Calculated properties

According to r2SCAN meta-GGA, Cu2SiO3 in No. 36 has a calculated energy gap of 1.64 eV.
At the DFT (PBEsol) level, Y3CuAu2 in P-3m1 shows a calculated energy gap of 0.00 eV.
At the HSE06 hybrid DFT level, rocksalt CaSe in No. 225 (uniaxially strained by +3% along [001], zero transverse strain) shows a calculated energy gap of 3.02 eV. Experiment gives unstrained CaSe (NaCl structure, Fm-3m) a band gap of 3.85 eV (2 K, indirect, X-Gamma).
At the GW (G0W0 from PBE) level, zincblende CdS in No. 216 (+2.4% axial strain in the [111] direction) shows a calculated energy gap of 1.85 eV. In the lab, unstrained CdS (zincblende, F-43m) shows a band gap of 2.4 eV (300 K, direct).
At the r2SCAN meta-GGA level, zinc-blende ZnSe in F-43m shows a calculated energy gap of 1.87 eV. Experiment gives it a band gap of 2.67 eV (300 K, direct).
At the HSE06 hybrid DFT level, CdKAs in No. 129 shows a calculated energy gap of 0.87 eV.
At the PBE0@PBE level, ordered Sr0.5Ca0.5F2 in No. 123 shows a calculated energy gap of 9.96 eV.
At the DFT (PBE) level, AlB2-type MgB2 in No. 191 shows a calculated energy gap of 0.00 eV. As measured, it has a band gap of 0 eV (a metal, no gap).
According to DFT (PBE), Ti2ZrVN2 in No. 38 has a calculated energy gap of 0.00 eV.
At the HSE06 hybrid DFT level, ordered HgSe0.5Te0.5 in No. 115 (constrained to the Cd2SeTe lattice) shows a calculated energy gap of 0.00 eV.
At the GW (G0W0 from PBE) level, RbICl2 in No. 166 (constrained to the CsICl2 lattice) shows a calculated energy gap of 4.49 eV.
According to GW (G0W0 from PBE), cubic K2CsSb (under an applied pressure of 6 GPa) has a calculated energy gap of 2.32 eV. Experimentally, K2CsSb (cubic, AlCu2Mn type, Fm-3m) has a band gap of 1.0 eV (p-type).
According to DFT (PBEsol), MoTiTa in No. 107 has a calculated energy gap of 0.00 eV.
At the GW (G0W0 from PBE) level, InAlN2 in P3m1 shows a calculated energy gap of 1.85 eV. Measurements on Al0.5In0.5N (alloy, wurtzite, P63mc) find an optical gap of 2.56 eV (film, sputtered on sapphire, degenerate n-type 10^20-10^21 cm-3, Burstein-Moss shifted).
At the DFT (PBEsol) level, TiPdSi in F-43m (on the lattice of HfPdSi) shows a calculated energy gap of 0.70 eV.
At the DFT (PBE) level, CaF2-type Ga2Pt (strained +2.25% in shear between [110] and [001]) shows a calculated energy gap of 0.00 eV. When unstrained Ga2Pt (CaF2 type, Fm-3m) is measured, the band gap is 0 eV (a metal, no gap).
At the GLLB-SC level, KO3Br in No. 160 ((0001) plane strained biaxially by +2.4%) shows a calculated energy gap of 5.94 eV.
At the HSE03 level, ScBr3 in No. 221 shows a calculated energy gap of 2.88 eV. Measurements on ScBr3 (R-3) find an optical gap of 3.5 eV (p to d band edge, approximate, optical absorption).
According to HSEsol, zincblende CdSe has a calculated energy gap of 1.41 eV. Experimentally, it has a band gap of 1.7 eV (zincblende, 300 K).
According to HSE06@PBE, ordered Mg0.5Zn0.5O in No. 156 (+4.5% axial strain in the [0001] direction) has a calculated energy gap of 3.44 eV. In the lab, Mg0.5Zn0.5O (alloy, P63mc) shows a band gap of 4.5 eV (film).
According to HSE06 hybrid DFT, delafossite LaCuO2 in R-3m has a calculated energy gap of 3.90 eV.
According to PBEsol0, LiF in No. 225 ((111) plane strained biaxially by +2%) has a calculated energy gap of 11.71 eV. In the lab, unstrained LiF (Fm-3m) shows a band gap of 14.0 eV.
At the LDA+SOC level, CsCl-type CdLu in No. 221 shows a calculated energy gap of 0.00 eV.
At the r2SCANh level, antifluorite Rb2Te in Fm-3m shows a calculated energy gap of 2.84 eV. Measurements on Rb2Te (phase not stated) find a band gap of 3.3 eV.
At the DFT (PBEsol) level, rocksalt NaF ((001) plane strained biaxially by -0.5%) shows a calculated energy gap of 6.16 eV. When unstrained NaF (Fm-3m) is measured, the band gap is 11.5 eV.
According to GW (G0W0 from PBE), cubic perovskite TaKO3 ((001) biaxial strain, ε∥ = +2%, ε⊥ = 0) has a calculated energy gap of 3.19 eV. In the lab, TaKO3 (Pm-3m) shows a band gap of 3.5 eV (n-type).
At the non-SCC DFTB (tight binding) level, c-BN ((001) biaxial strain, ε∥ = +1%, ε⊥ = 0) shows a calculated energy gap of 8.64 eV. When unstrained BN (cubic, F-43m) is measured, the band gap is 6.0 eV.
At the HSE06@PBE level, ordered In0.5Al0.5P in No. 156 ((0001) plane strained biaxially by +1.6%) shows a calculated energy gap of 2.21 eV. Measurements on In0.5Al0.5P (alloy, F-43m) find a smallest direct gap of 2.61 eV (film, 6e+17 carriers per cm³, p-type cladding layer in laser structure, photoreflectance).
At the DFT-LDA level, TaZr2C3 in No. 139 shows a calculated energy gap of 0.00 eV.
At the WC level, TiZrHfN3 in No. 107 shows a calculated energy gap of 0.00 eV.
According to HSE06 hybrid DFT, BAl2P2As in No. 156 has a calculated energy gap of 1.69 eV.
At the PBE0@PBE level, KI in Fm-3m shows a calculated energy gap of 5.71 eV. As measured, it has a band gap of 6.0 eV (rocksalt).